{"formula": "tungsten trioxide", "sg": "P-421m, #113", "experiment": "WO3 (P21/c): volume = 13.22 Å³/atom (diffraction)", "xc": "MACE-MPA-0 (machine-learned potential)", "volume per atom [A^3/atom]": 14.5}
{"formula": "Sc2Al", "sg": "P63/mmc, #194", "xc": "GGA-PBE", "volume per atom [A^3/atom]": 21.3}
{"formula": "Ag2CuSn", "sg": "P21/m", "xc": "MACE-MPA-0 (machine-learned potential)", "volume per atom [A^3/atom]": 17.8}
{"formula": "Sc7AlN8", "sg": "Cmmm", "xc": "PET-OMAD-S (machine-learned potential)", "volume per atom [A^3/atom]": 10.8}
{"formula": "germanium", "sg": "I4/mmm, #139", "experiment": "Ge (Fd-3m): volume = 22.63 Å³/atom (298 K, diffraction)", "xc": "GGA-PBEsol", "volume per atom [A^3/atom]": 18.5}
{"formula": "ordered Al0.25Ga0.75P", "sg": "P-43m, #215", "case": "(001) plane strained biaxially by +1.5%", "xc": "GGA-PBEsol", "volume per atom [A^3/atom]": 20.5}
{"formula": "ordered In0.5Ga0.5Bi", "sg": "R3m, #160", "case": "(0001) plane strained biaxially by +1.6%", "xc": "PET-MAD-S 1.6 (machine-learned potential)", "volume per atom [A^3/atom]": 36.1}
{"formula": "full-Heusler MnCo2Ge", "xc": "r²SCAN", "volume per atom [A^3/atom]": 11.5}
{"formula": "14H-silicon carbide", "case": "(0001) plane strained biaxially by -0.8%", "experiment": "unstrained SiC (P3m1): volume = 10.35 Å³/atom (diffraction)", "xc": "GFN1-xTB (tight binding)", "volume per atom [A^3/atom]": 11.1}
{"formula": "WSSe", "sg": "P-3m1", "case": "+1.5% uniaxial strain along [11-20]", "xc": "GFN1-xTB (tight binding)", "volume per atom [A^3/atom]": 18.1}
{"formula": "cadmium phosphide", "sg": "Ia-3, #206", "experiment": "Cd3P2 (Pn-3m): volume = 22.25 Å³/atom (diffraction)", "xc": "MACE-MPA-0 (machine-learned potential)", "volume per atom [A^3/atom]": 24.5}
{"formula": "TaIrO4", "sg": "P21/c", "case": "at 5 GPa", "xc": "GGA-PBEsol", "volume per atom [A^3/atom]": 10.0}
{"formula": "10H-zinc sulfide", "case": "-1.5% uniaxial deformation along [11-20]", "experiment": "unstrained ZnS (10-layer polytype, P63mc): volume = 19.76 Å³/atom (diffraction)", "xc": "Stillinger-Weber (force field)", "volume per atom [A^3/atom]": 19.7}
{"formula": "Na2TiO3", "sg": "C2/c, #15", "case": "+0.5% uniaxial deformation along [001]", "xc": "GGA-PBEsol", "volume per atom [A^3/atom]": 10.9}
{"formula": "Cd2Ga2O5", "sg": "P-3m1, #164", "case": "pressure: 4 GPa", "xc": "rev-vdW-DF2", "volume per atom [A^3/atom]": 11.4}
{"formula": "Ba2TiSnO6", "sg": "P4/mmm, #123", "xc": "MACE-MPA-0 (machine-learned potential)", "volume per atom [A^3/atom]": 13.8}